Formula	Space group	Case	observed	Method	Remark	Result
rhombohedral BaCaAsBr	No. 166	-	-	DFT (LDA)	-	theoretical energy band gap 2.21 eV
monoclinic HgTlGaSnBr4	No. 8	-	-	DFT-PBEsol	-	V/N 30.2 Å^3/atom
orthorhombic ReIr5	No. 65	+3% (001) biaxial strain	-	DFT-HSE06	-	lowest optical phonon frequency at Γ (imaginary shown as negative) 11.25 cm^-1
hexagonal LaAg3Zn2	No. 191	-	-	SevenNet-0 (machine-learned potential)	-	G_Hill 22.20 GPa; polycrystalline Young's modulus (Hill) 60.73 GPa; single-crystal elastic constant C11 101.0 GPa; single-crystal elastic constant C12 60.86 GPa; single-crystal elastic constant C13 61.73 GPa; single-crystal elastic constant C33 121.3 GPa
trigonal InSnCrF6	No. 143	-	-	DFT-HSE06	-	largest on-site spin moment 2.595 μ_B
Y2CN2O2	P63/mmc	+2.25% uniaxial strain along [0001]	-	DFT-r2SCAN	-	lowest optical phonon frequency at Γ (imaginary shown as negative) 30.59 cm^-1; average high-frequency dielectric constant 3.796; orientationally averaged refractive index in the long-wavelength limit 1.948; ne − no 0.278
monoclinic K2MgZrS4	No. 10	-	-	DFT-HSE06	-	V/N 23.1 Å^3/atom
trigonal LaPtSbO6	No. 149	-	-	MACE-MPA-0 (machine-learned potential)	-	V/N 14.3 Å^3/atom
hexagonal TaS	No. 187	-	-	DFT-r2SCAN	-	single-crystal elastic constant C13 150.3 GPa; single-crystal elastic constant C33 380.2 GPa; single-crystal elastic constant C44 115.5 GPa; isotropic Poisson ratio (VRH) 0.291; polycrystalline longitudinal sound velocity 5.473 km/s; transverse acoustic velocity vT in polycrystalline form 2.974 km/s
monoclinic Co2NiSi3	No. 12	-	-	DFT-PBEsol	-	E_form -0.49 eV atom⁻¹
rhombohedral PdNi2Sn4	No. 166	at 4 GPa	-	DFT-PBEsol	-	lowest optical phonon frequency at Γ (imaginary shown as negative) 87.84 cm^-1
tetragonal InGaB2N4	No. 121	at 1.5 GPa	-	DFT-r2SCAN	-	V/N 9.2 Å^3/atom
triclinic ZnInGaTeS3	No. 1	-	-	DFT-PBEsol	-	maximum phonon frequency at Γ (simulation cell) 326.8 cm^-1; ZnInGaTe4–ZnInGaS4 mixing energy (I-4 endmembers as reference) 20.46 meV atom⁻¹; hole conductivity effective mass (directional harmonic mean) 0.280 m_e
trigonal GaAl2N3	No. 156	uniaxial strain ∥ [0001]: -3%	GaAl2N3 (alloy, P63mc): band gap 4.87 eV (film, optical transmittance and reflectance)	r2SCAN0	-	theoretical smallest valence-to-conduction band gap at the same k-point 5.657 eV
tetragonal CuAgZnSiS4	No. 82	-	-	DFT-PBEsol	doubtful	average high-frequency dielectric constant 7.488; orientationally averaged refractive index in the long-wavelength limit 2.736
tetragonal Li2HgSnTe4	No. 121	-	-	DFT-PBEsol	-	theoretical energy band gap 0.49 eV
PbCdSn2Te4	P2/m	-0.8% uniaxial strain along [001]	-	DFT (LDA)	-	theoretical energy band gap 0.00 eV
tetragonal NbWRu6Si4	No. 139	-	-	DFT-r2SCAN	-	lowest optical phonon frequency at Γ (imaginary shown as negative) 44.45 cm^-1
rhombohedral PdPtF6	No. 148	+1% strain along [0001], no Poisson relaxation	-	r2SCAN+SOC	-	D(E) averaged from about 0.2 eV below to about 0.2 eV above EF 1.081 states/eV per atom
baddeleyite-type TiO2	-	+3% (001) biaxial strain	-	DFT-PBEsol	doubtful	longest O–neighbour distance in the first coordination sphere 2.361 angstrom
BaCuAl2	R-3m	on the lattice of BaPtAl2	-	r2SCAN-L	-	D(E) averaged from about 0.2 eV below to about 0.2 eV above EF 0.775 states/eV per atom; mean carrier speed at the Fermi energy 4.028 10⁵ m/s
Zr3V2NbN6	P3m1	-	-	MACE-MPA-0 (machine-learned potential)	without LO-TO splitting	ω_max(Γ) 479 cm^-1
Ga6Se5S	P3m1	at 6 GPa	-	evGW@r2SCAN	-	theoretical energy band gap 1.70 eV
rhombohedral In3BP3As	No. 160	-	-	DFT-HSE06	-	D(E) averaged from about 0.2 eV below to about 0.2 eV above EF 0.029 states/eV per atom
wurtzite ZnS	No. 186	-	band gap 3.91 eV (2H, 2 K, gap at Gamma)	mBJ	-	theoretical smallest valence-to-conduction band gap at the same k-point 3.807 eV
monoclinic ScVO4	No. 13	-	ScVO4 (I41/amd): volume 11.79 Å³/atom (296 K, diffraction)	DFT-PBEsol	-	V/N 10.1 Å^3/atom
hexagonal Hf3Zr	No. 187	-	-	DFT (LDA)	-	E_form 0.00 eV atom⁻¹
trigonal KGaO2	No. 164	-	-	DFT-r2SCAN	-	theoretical energy band gap 4.10 eV
HgSnZn2Te4	I-4	-	-	HSE12+SOC	-	theoretical energy band gap 0.62 eV
monoclinic ZrSSe	No. 11	+0.75% (100) biaxial strain	-	HSE06+D3	-	lowest optical phonon frequency at Γ (imaginary shown as negative) 65.13 cm^-1
trigonal Nb6CN5	No. 164	-	-	DFT-HSE06	-	V/N 10.7 Å^3/atom
tetragonal ZnSnSb2	No. 122	uniaxial strain ∥ [110]: -2%	-	SOGGA	-	V/N 30.4 Å^3/atom